DFT results

Within SevenNet-0 (machine-learned potential), Pt4Cu3 (R3) is found to have a volume of 14.1 Å³ per atom.
monoclinic Cd₄Zn₂Se₃STe₂ (C2) was studied in B1WC (remark: doubtful: it includes the strain energy of another functional's geometry), where its energy of mixing from Cd2ZnS2Te and Cd2ZnSe2Te in the Imm2 structure equals 1.251 meV/atom.
Within MACE-MPA-0 (machine-learned potential), tetragonal Sr₂PtZnN (P4/mmm) (remark: without LO-TO splitting) is found to have a highest zone-center phonon frequency of 638 cm⁻¹.
orthorhombic HfRu₂Ga (Immm) was studied in HSE06 hybrid DFT, where its volume equals 15.1 Å³ per atom.
Within r²SCAN+D3(BJ), monoclinic SnGe₅P₆ (Cm) (P = 3 GPa) is found to have a volume of 21.0 Å³ per atom.
zinc monoxide (biaxial ε∥ = -1.5%, (10-10) plane) was studied in r²SCAN+D4, where its calculated smallest direct gap equals 1.250 eV. When unstrained ZnO (P63mc) is measured, the band gap is 3.2 eV (bulk).
A15 V₃Sn (-1.5% [110] uniaxial strain) was studied in r²SCAN+rVV10, where its volume equals 14.9 Å³ per atom. Experimentally, unstrained V3Sn (Pm-3n) has a volume of 14.99 Å³/atom (diffraction).
Within DFT (PBEsol), LiZn2GaPb (I-4m2) (remark: doubtful: the cell is unstable against strain in DFT) is found to have an elastic constant C11 of -236.4 GPa, an elastic constant C12 of 322.2 GPa, an elastic constant C13 of 38.14 GPa, an elastic constant C33 of 85.81 GPa and an elastic constant C44 of 4.59 GPa.